La2Ni2SbP (Pmmn) by GGA-PBE → calculated energy band gap 0.0 eV
TiMg$_2$B$_4$O (R$\bar{3}$m) by GGA-PBE → theoretical density 3.46 g/cc, energy relative to competing phases 55 meV per atom, E$_{coh}$ per atom 5.61 eV/atom, DOS at the Fermi level 0.16 per eV per atom
BeLiKTe$_2$ (I$\bar{4}$m2) by G₀W₀@r2SCAN → smallest direct energy gap from single-shot GW with r²SCAN orbitals and eigenvalues 3.70 eV, energy difference between the lowest direct and fundamental quasiparticle gaps (G₀W₀, r²SCAN starting point) 0.00 eV
GePN$_3$ (Cc) by r²SCAN → calculated energy band gap 4.4 eV
MnO (P6$_3$mc) by r2SCAN+U → mean atomic volume 13 Å3/atom [experiment: MnO (Fm-3m): volume = 11.02 Å³/atom (diffraction)]
double perovskite UMgSr$_2$O$_6$ by r²SCAN → theoretical density 6.42 g/cc, energy relative to competing phases 9 meV per atom, E$_{coh}$ per atom 6.09 eV/atom
ScTiBN (Cmcm) by r²SCAN → net magnetic moment μ 0.0 μB/atom
TiCrF6 (R-3) by r2SCAN+rVV10 → theoretical density 3.72 g/cc, energy relative to competing phases -5 meV per atom, E$_{coh}$ per atom 5.15 eV/atom
RhNiBa$_2$O$_6$ (R$\bar{3}$m) by r2SCAN+U → max. atomic moment 1.73 μ_B, absolute spin polarisation at the Fermi level 100 %, energetic preference for ferromagnetism over the lowest-lying alternative ordering 16 meV per magnetic atom
PbSbF7 (P-1) by r2SCAN+rVV10 → ΔE$_{hydrolysis}$ (to HF) 0.50 eV per H₂O
RbAl(SO4)2 (P-3m1) by r²SCAN → E$_{form}$ -2.0 eV/atom
TlK$_2$SbI$_6$ (R3) by HSE → calculated direct band gap 2.08 eV
VLiTe$_2$ (C2/m) by r2SCAN+rVV10 → E$_{form}$ -0.8 eV/atom
BaSe$_2$ (P6$_3$/mmc) by HSE06+D3 → net magnetic moment μ 0.0 μB/atom
C1b RhMnSb by r²SCAN → E$_{form}$ -0.5 eV/atom
ScBa$_3$S$_4$Cl (I4/mcm) by GGA-PBE → theoretical density 3.99 g/cc, energy relative to competing phases 34 meV per atom, E$_{coh}$ per atom 4.75 eV/atom